Simulation summary

Task: estimate the hybrid DFT (HSE06) result for CsKZnSn (Ama2).
Answer: theoretical smallest valence-to-conduction band gap at the same k-point 1.142 eV and hole effective mass mh* harmonically averaged over directions 1.296 m_0

Task: estimate the HSEsol result for the (110) surface of SrPo (Fm-3m) (11.9 Å film).
Answer: theoretical smallest valence-to-conduction band gap at the same k-point 1.554 eV

When bulk BeGeN2 (Pmc21) is measured, the band gap is 4.9 eV (powder, diffuse reflectance).
Q: What does DFT-PBEsol give for a (100)-oriented orthorhombic BeGeN2 surface (Pna21, orthorhombic) (12.9 Å thick film)?
A: The theoretical smallest valence-to-conduction band gap at the same k-point is 1.478 eV.

Task: estimate the DFT-PBEsol result for a (11-20)-oriented rhombohedral ScIn3GaN5 surface (R3m, rhombohedral) (5.2 Å thick film).
Answer: theoretical smallest valence-to-conduction band gap at the same k-point 0.669 eV

Q: What does hybrid DFT (HSE06) give for the (010) surface of PbSnSSe (Cm) (10.6 Å film)?
A: The theoretical smallest valence-to-conduction band gap at the same k-point is 1.529 eV.

Q: What does hybrid DFT (HSE06) give for a (0001)-oriented rhombohedral LaYO3 surface (R-3, rhombohedral) (10.2 Å thick film)?
A: The theoretical smallest valence-to-conduction band gap at the same k-point is 3.102 eV.

Task: estimate the HSE12s result for a (010)-oriented triclinic In2Al2AsSb3 surface (P1, triclinic) (8.8 Å thick film).
Answer: theoretical smallest valence-to-conduction band gap at the same k-point 1.744 eV

Q: What does HSE06+D3(BJ) give for a sheet of Hf2Ti2SnS10 (C2/m) (1 layer)?
A: The theoretical smallest valence-to-conduction band gap at the same k-point is 1.686 eV and the hole effective mass mh* harmonically averaged over directions is 0.317 m_0.

Task: estimate the hybrid DFT (HSE06) result for a (100)-oriented triclinic Zn3Sb2 surface (P-1, triclinic) (8.4 Å thick film).
Answer: theoretical smallest valence-to-conduction band gap at the same k-point 1.033 eV

Task: estimate the DFT (LDA) result for the (010) surface of Mg2CdTe3 (Cc) (6.8 Å film).
Answer: theoretical smallest valence-to-conduction band gap at the same k-point 2.088 eV

Q: What does SOGGA give for monoclinic Ag2InGaSe2Te2 (C2, monoclinic)?
A: The theoretical smallest valence-to-conduction band gap at the same k-point is 0.183 eV.

Task: estimate the mBEEF result for a (010)-oriented orthorhombic CsNa2H3 surface (Immm, orthorhombic) (9.5 Å thick film).
Answer: theoretical smallest valence-to-conduction band gap at the same k-point 3.624 eV

Q: What does hybrid DFT (HSE06) give for the (11-20) surface of CdInSbS (R3m) (4.4 Å film)?
A: The theoretical smallest valence-to-conduction band gap at the same k-point is 2.636 eV.

Measurements on bulk BaTa2O6 (tetragonal, P4/mbm) find a band gap of 3.8 eV.
Q: What does hybrid DFT (HSE06) give for a (110)-oriented monoclinic BaTa2O6 surface (C2/m, monoclinic) (14.3 Å thick film)?
A: The theoretical smallest valence-to-conduction band gap at the same k-point is 5.783 eV.

Q: What does HISS+SOC give for a (100)-oriented tetragonal Na2TlPO4 surface (I-42m, tetragonal) (11.2 Å thick film)?
A: The theoretical smallest valence-to-conduction band gap at the same k-point is 3.989 eV.

Measurements on bulk BiNbO4 (P-1) find a band gap of 3.36 eV (powder, diffuse reflectance).
Q: What does HSE12 give for the (001) surface of BiNbO4 (I41/a) (8.4 Å film)?
A: The theoretical smallest valence-to-conduction band gap at the same k-point is 4.698 eV.

Task: estimate the hybrid DFT (HSE06) result for a (100)-oriented orthorhombic FrCuO surface (Cmcm, orthorhombic) (15.2 Å thick film).
Answer: theoretical smallest valence-to-conduction band gap at the same k-point 1.638 eV

Task: estimate the hybrid DFT (HSE06) result for a (110)-oriented orthorhombic Ca2MgWN4 surface (Pmn21, orthorhombic) (9.5 Å thick film).
Answer: theoretical smallest valence-to-conduction band gap at the same k-point 2.889 eV

Task: estimate the hybrid DFT (HSE06) result for a (010)-oriented film of Ga3Al2NP4 (ca. 8 Å thick, in the ordered crystal's own setting, outermost P sites occupied by As).
Answer: theoretical smallest valence-to-conduction band gap at the same k-point 2.292 eV

Q: What does HSEsol give for LiSrBi (Pnma)?
A: The theoretical smallest valence-to-conduction band gap at the same k-point is 1.056 eV.

Q: What does hybrid DFT (HSE06) give for the (11-20) surface of MgHg3Te4 (R3m) (6.9 Å film)?
A: The theoretical smallest valence-to-conduction band gap at the same k-point is 1.703 eV.

Q: What does N12 give for a (101)-oriented tetragonal La2Hf2O5Se2 surface (I4/mmm, tetragonal) (4.0 Å thick film)?
A: The theoretical smallest valence-to-conduction band gap at the same k-point is 2.245 eV.

Q: What does HSE12 give for a (010)-oriented monoclinic KCN surface (Cc, monoclinic) (6.5 Å thick film)?
A: The theoretical smallest valence-to-conduction band gap at the same k-point is 6.737 eV.

Q: What does DFT-PBEsol give for the (001) surface of RbAuSeS2 (C2/c) (13.7 Å film)?
A: The theoretical smallest valence-to-conduction band gap at the same k-point is 1.648 eV.

Task: estimate the hybrid DFT (HSE06) result for a (010)-oriented monoclinic InGa2As2Sb surface (Cm, monoclinic) (6.3 Å thick film).
Answer: theoretical smallest valence-to-conduction band gap at the same k-point 1.274 eV

Q: What does HISS give for a (010)-oriented monoclinic GeSi2O6 surface (C2/c, monoclinic) (11.1 Å thick film)?
A: The theoretical smallest valence-to-conduction band gap at the same k-point is 5.169 eV.

Task: estimate the hybrid DFT (HSE06) result for a (001)-oriented monoclinic CdGa2GeO6 surface (C2/c, monoclinic) (10.5 Å thick film).
Answer: theoretical smallest valence-to-conduction band gap at the same k-point 3.431 eV

Task: estimate the DFT (r2SCAN) result for the (100) surface of In5P3Sb2 (C2) (14.5 Å film).
Answer: theoretical smallest valence-to-conduction band gap at the same k-point 1.130 eV

Q: What does r²SCAN+rVV10+SOC give for a (10-10)-oriented trigonal Rb2KRhCl6 surface (P-3m1, trigonal) (12.1 Å thick film)?
A: The theoretical smallest valence-to-conduction band gap at the same k-point is 2.124 eV.

Measurements on bulk Hg0.8Cd0.2Te (alloy, F-43m) find a band gap of 0.16 eV (298 K, optical absorption).
Q: What does hybrid DFT (HSE06) give for a (010)-oriented orthorhombic CdHg4Te5 surface (Imm2, orthorhombic) (11.5 Å thick film)?
A: The theoretical smallest valence-to-conduction band gap at the same k-point is 1.312 eV.

Q: What does hybrid DFT (HSE06) give for a (10-10)-oriented hexagonal NaICl2 surface (P63/mmc, hexagonal) (3.8 Å thick film)?
A: The theoretical smallest valence-to-conduction band gap at the same k-point is 3.152 eV.

Q: What does DFT (r2SCAN) give for the (010) surface of Ba2SiO2S2 (P21/m) (6.1 Å film)?
A: The theoretical smallest valence-to-conduction band gap at the same k-point is 3.967 eV.